In6Al2N7Sb in Cm was studied in GGA-PBE, where its average nearest-neighbor distance at the 4-coordinate Sb site equals 2.721 Å.
Within PET-OMat-S+D3(BJ) (machine-learned potential), ordered Ta₀.₅Nb₀.₅P in No. 7 is found to have a lowest Γ-point phonon frequency excluding acoustic modes (imaginary reported as negative) of 132.6 cm⁻¹.
Within PET-OMAD-S (machine-learned potential), Ag in Fm-3m is found to have an isotropic shear modulus μ (Hill approximation) of 40.62 GPa, an aggregate Young's modulus Y (VRH) of 108.8 GPa, an elastic tensor component C11 of 148.2 GPa, an elastic tensor component C12 of 94.57 GPa, an elastic tensor component C44 of 53.69 GPa and a Poisson's ratio (Hill) of 0.339. Measurements on it find a shear modulus of 30.3 GPa (fcc), a Young's modulus of 76 GPa (fcc, 293 K), a C11 of 120 GPa (fcc, single crystal, 298 K), a C12 of 89.7 GPa (single crystal, 293 K, isothermal), a C44 of 46.12 GPa (fcc, single crystal, 300 K) and a Poisson's ratio of 0.37 (fcc, annealed).
Within CHGNet 0.3.0+D3(BJ) (machine-learned potential), Sb2S3 in Pnma (+0.75% uniaxial strain along [010]) is found to have a volume of 22 Å^3/atom. Experiment gives unstrained Sb2S3 (Pnma) a volume of 24.37 Å³/atom (diffraction).
Mo in Im-3m (at 10 GPa) was studied in GGA-PBE, where its volume equals 15 Å^3/atom. Experimentally, Mo (Im-3m) at ambient pressure has a volume of 15.58 Å³/atom (diffraction).
ordered Ca₃Sn₀.₅Ge₀.₅O in No. 123 was studied in DFT-LDA, where its formation energy equals -1.8 eV/atom.
ZrPtS₄ in No. 10 was studied in GW (G0W0@PBEsol), where its theoretical band gap equals 1.2 eV.
ordered W₀.₇₅Mo₀.₂₅Si₂ in No. 65 (under biaxial strain of -0.5% in the (100) plane) was studied in GGA-PBE, where its theoretical band gap equals 0.0 eV.
B1 LaAs (under biaxial strain of -1% in the (001) plane) was studied in PBEsol+SOC (remark: doubtful), where its near-Fermi-level density of states (DOS, window half-width ≈ 0.2 eV) equals 0.118 states/eV per atom.
Cs₂AgBiCl₆ double perovskite in No. 225 (under biaxial strain of -3.6% in the (111) plane) was studied in DFT-LDA, where its theoretical band gap equals 1.2 eV. Measurements on unstrained Cs2AgBiCl6 (elpasolite (double perovskite), Fm-3m) find a band gap of 2.77 eV (powder, indirect).
Pb₂BiTaO₆ in No. 25 was studied in HSE06@PBE, where its theoretical band gap equals 2.3 eV.
Er3Ni6Al2 in Im-3m was studied in GGA-PBE, where its volume equals 16 Å^3/atom.
Within DFT-LDA, NaCl-type RbBr (-3% uniaxial deformation along [001], cell otherwise fixed) (remark: doubtful: the result may have an error that comes from the set-up or the analysis) is found to have a harmonic mean of the directional hole effective masses of 1.192 m₀.
Within r²SCAN, CuZnSe₂ in No. 160 (under biaxial strain of +2% in the (0001) plane) is found to have a (0001) out-of-plane strain of -1.673 %.
A15 Mo₃Ga in No. 223 was studied in DFT-LDA, where its volume equals 15 Å^3/atom. As measured, Mo3Ga (Pm-3n) has a volume of 15.06 Å³/atom (30 K, diffraction).
Ti₂SnO₆ in No. 21 was studied in GW (G0W0@PBE), where its theoretical band gap equals 5.7 eV.
ordered In₀.₅Al₀.₅P₀.₅Sb₀.₅ in No. 25 (under biaxial strain of -1.5% in the (010) plane) was studied in r²SCAN, where its maximum first-shell In–neighbour separation r_max equals 2.749 Å and its (010) out-of-plane strain equals 1.026 %.
zinc-blende GaBi in No. 216 was studied in rSCAN, where its volume equals 32 Å^3/atom.
Within DFT-LDA, Ni is found to have a near-Fermi-level density of states (DOS, window half-width ≈ 0.2 eV) of 1.590 states/eV per atom, an average Fermi velocity of 2.988 10⁵ m/s, a spin polarisation near the Fermi level of -79.55 % and a maximum atom-resolved spin moment of 0.634 μ_B. Experiment gives Ni (Fm-3m) an ordered moment of 0.6 μB (fcc, for Ni, 0 K, neutron diffraction).
Within GGA-PBEsol, ZrTi₂ in No. 191 (under biaxial strain of +0.5% in the (0001) plane) is found to have a near-Fermi-level density of states (DOS, window half-width ≈ 0.2 eV) of 1.093 states/eV per atom, an average Fermi velocity of 2.454 10⁵ m/s, a strain energy of 0.188 meV/atom and a ⟨σ∥⟩ (tension positive) of 1.116 GPa.
Ru₇Si₄ in No. 187 (with the lattice vectors of Ni₇Si₄) was studied in rSCAN, where its near-Fermi-level density of states (DOS, window half-width ≈ 0.4 eV) equals 0.769 states/eV per atom.
ordered PbZr₀.₅Ti₀.₅O₃ in No. 99 was studied in GGA-PBE, where its volume equals 14 Å^3/atom.
CdHgZnS₃ in No. 44 (under +2.25% shear between [001] and [100]) was studied in GGA-PBE, where its harmonic mean of the directional hole effective masses equals 0.200 m₀, its strain energy equals 0.949 meV/atom and its σ_shear equals 0.654 GPa.
Sc2O2Se in I-4m2 was studied in DFT-LDA, where its formation energy equals -3.0 eV/atom.